DFT results

crystal & space group & system & method & remark & result & experiment \\
\hline
GaP (gallium phosphide) & R$\bar{3}$m, #166 & +1% biaxial strain in the (11-20) plane, other dimensions held & PBE+D4 & doubtful & electron effective mass 0.26 electron masses & unstrained GaP (F-43m): electron mass 0.35 m_e (298 K) \\
iron nickel sulfide FeNiS$_2$ & Fd$\bar{3}$m, #227 & - & PET-OMat-S (machine-learned potential) & - & lowest optical phonon at the zone centre (negative if imaginary) -99.68 cm⁻¹ & - \\
titanium niobium oxide TiNbO$_4$ & I$\bar{4}$m2, #119 & +1.2% biaxial strain in the (001) plane & HSE06 & - & largest spin moment on one atom 0.626 μB & - \\
ordered CrICl$_{0.5}$Br$_{1.5}$ & - & sheet, +0.5% biaxial strain in its plane & SCAN & doubtful & ionization energy 6.8 eV & - \\
As1 Br1 Mn2 & P3m1, #156 & at 3 GPa & rVV10 & - & magnetic moment 0.0 μB per atom & - \\
In (indium) & P6$_3$/mmc, #194 & started as P63/mmc & LDA & - & energy relative to the bcc structure -12.49 meV/atom & - \\
Li-Mg-Pd compound LiMg$_2$Pd & Fm$\bar{3}$m, #225 & - & WC & - & volume 17 Å³ per atom & - \\
SnSiGe2 & P3m1 & +1.6% biaxial strain in the (0001) plane & PBE & - & volume 27 Å³ per atom & - \\
Sr2HfNbO6 & P4/mmm & - & PBEsol & - & volume 13 Å³ per atom & - \\
α-silicon nitride & - & - & HSE06@PBE & - & calculated smallest direct gap 6.254 eV & optical gap 5.6 eV (powder, diffuse reflectance edge) \\
gold indium fluoride AuInF$_4$ & Cmmm, #65 & - & r²SCAN & doubtful: it includes the strain energy of another functional's geometry & formation energy -1.9 eV per atom & - \\
ordered Mg$_{0.5}$Cd$_{0.5}$SnO$_3$ & R3, #146 & -1% biaxial strain in the (0001) plane & PBEsol & - & lattice constant a 5.344 Å; lattice constant c 14.56 Å; density 6.505 g/cm³; mean distance to the nearest neighbour 2.062 Å; shortest distance from Mg to its first shell of neighbours 2.071 Å; longest distance from Mg to its first shell of neighbours 2.187 Å & - \\
Ni2GeSi & Pmm2 & +1% biaxial strain in the (001) plane & PBEsol & - & volume 12 Å³ per atom & - \\
ordered WS$_{0.75}$Se$_{1.25}$ & P3m1, #156 & - & r2SCAN+rVV10 & doubtful: it includes the strain energy of another functional's geometry & formation energy -0.7 eV per atom & - \\
In2PAs & P3m1 & +2% biaxial strain in the (0001) plane & r²SCAN & - & lattice constant a 4.332 Å; lattice constant c 20.57 Å; density 4.999 g/cm³; mean distance to the nearest neighbour 2.600 Å; shortest distance from In to its first shell of neighbours 2.563 Å; longest distance from In to its first shell of neighbours 2.650 Å & - \\
Sc8AlInN10 & P2/m & +4.5% biaxial strain in the (001) plane, other dimensions held & HSE06 & doubtful: the step to a band edge, which was taken from another method's bands, may not hold here & calculated smallest direct gap 1.380 eV & - \\